Calculated properties

Compound & Symmetry & System & Method & Result & observed \\
\hline
hcp Ru & P63/mmc & +1.6% biaxial strain in the (0001) plane, other dimensions held & SCAN & calculated VBM–CBM gap 0.00 eV & unstrained Ru (P63/mmc): band gap = 0 eV (a metal, no gap) \\
CuPd₁₂Sn₃ & P4/mmm, no. 123 & - & MACE-MPA-0 (machine-learned potential) & lowest Γ-point phonon frequency excluding acoustic modes (imaginary reported as negative) 49.63 cm-1 & - \\